Computed values

Calculations on rhombohedral Sn2MoNb [R-3m, #166] with r2SCAN meta-GGA yield a volume of 19.7 Å^3/atom.
With r2SCAN0, we obtain for Ca11La3Sm2O14 [P4mm] a volume of 15.7 Å^3/atom.
Calculations on orthorhombic NiBi6Sr5O12Br6 [Amm2, #38] with r2SCAN+rVV10 yield a volume of 20.6 Å^3/atom.
With r2SCAN meta-GGA, we obtain for Ca3Fe2Cu2As4 [Pm] a volume of 19.7 Å^3/atom.
With r2SCAN+rVV10, we obtain for trigonal MgSbTe [P3m1, #156] a volume of 27.6 Å^3/atom.
With r2SCAN meta-GGA, we obtain for triclinic RhHfO5B [P-1, #2] a volume of 10.1 Å^3/atom.
With r2SCAN meta-GGA, we obtain for monoclinic ZrSc3N [P2/m, #10] a volume of 19.1 Å^3/atom.
Calculations on Na4NbB3N6 [Im-3m] with r2SCAN meta-GGA yield a volume of 11.7 Å^3/atom.
With r2SCAN meta-GGA, we obtain for triclinic RuCu5O4 [P-1, #2] a volume of 11.3 Å^3/atom.
Calculations on Re3Ge [Pm-3n] with r2SCAN meta-GGA yield a volume of 14.7 Å^3/atom.
Calculations on trigonal CdCo2NbP3 [P3m1, #156] with r2SCAN+rVV10 yield a volume of 14.4 Å^3/atom.
With r2SCAN meta-GGA, we obtain for hexagonal MoNbLiB6 [P-6m2, #187] a volume of 8.7 Å^3/atom.
With r2SCAN meta-GGA, we obtain for hexagonal Ni2SrH6 [P6/mmm, #191] a volume of 8.8 Å^3/atom.
Calculations on triclinic GaZnYO4 [P-1, #2] with r2SCAN meta-GGA yield a volume of 12.3 Å^3/atom.
With r2SCAN meta-GGA, we obtain for trigonal AgTaBa [P-3m1, #164] a volume of 33.3 Å^3/atom.
With r2SCAN+rVV10, we obtain for SiP2ON4 [P21] (no spin) a volume of 10.7 Å^3/atom.
Calculations on monoclinic mercury sulfide [C2/c, #15] with r2SCAN+rVV10 yield a volume of 24.3 Å^3/atom. Experiment gives HgS (F-43m) a volume of 25.05 Å³/atom (diffraction).
With r2SCAN+U, we obtain for triclinic IrNi2O5 [P-1, #2] a volume of 10.5 Å^3/atom.
With r2SCAN+U+rVV10, we obtain for monoclinic Co2Sb2O5 [C2/c, #15] a volume of 13.2 Å^3/atom.
Calculations on trigonal Sc2Ge2Te5 [P-3m1, #164] with r2SCAN+rVV10 yield a volume of 29.1 Å^3/atom.
With r2SCAN meta-GGA, we obtain for cubic Pt9Ti8Ge8 [F-43m, #216] (ISPIN = 1) a volume of 17.3 Å^3/atom.
With r2SCAN+rVV10, we obtain for rhombohedral MoCrGaTe4 [R3m, #160] a volume of 25.4 Å^3/atom.
With r2SCAN meta-GGA, we obtain for rhombohedral NiBaC [R-3m, #166] a volume of 20.2 Å^3/atom.
With r2SCAN meta-GGA, we obtain for KClF4 [I4/mcm] a volume of 16.6 Å^3/atom.
Calculations on CrVF8 [C2/m] with r2SCAN+U+rVV10 yield a volume of 13.9 Å^3/atom.
Calculations on monoclinic ArSe2 [P2_1, #4] with r2SCAN+rVV10 yield a volume of 31.2 Å^3/atom.
With r2SCAN meta-GGA, we obtain for orthorhombic Bi2ZnBa2 [Pmmn, #59] (ISPIN = 1) a volume of 38.5 Å^3/atom. Experiment gives Bi2ZnBa2 (Ibam) a volume of 36.96 Å³/atom (200 K, diffraction).
Calculations on orthorhombic MoSr2O5 [Pnma, #62] with r2SCAN meta-GGA yield a volume of 15.1 Å^3/atom.
With r2SCAN+U, we obtain for monoclinic TaMnBaO5 [C2/m, #12] a volume of 13.3 Å^3/atom.
Calculations on monoclinic Ga3NbB2 [Pm, #6] with r2SCAN meta-GGA yield a volume of 13.7 Å^3/atom.
Calculations on Y4B3 [Pmmm] with r2SCAN meta-GGA yield a volume of 20.1 Å^3/atom.
With r2SCAN+rVV10, we obtain for monoclinic InBi3Se6 [P2_1/m, #11] a volume of 29.2 Å^3/atom.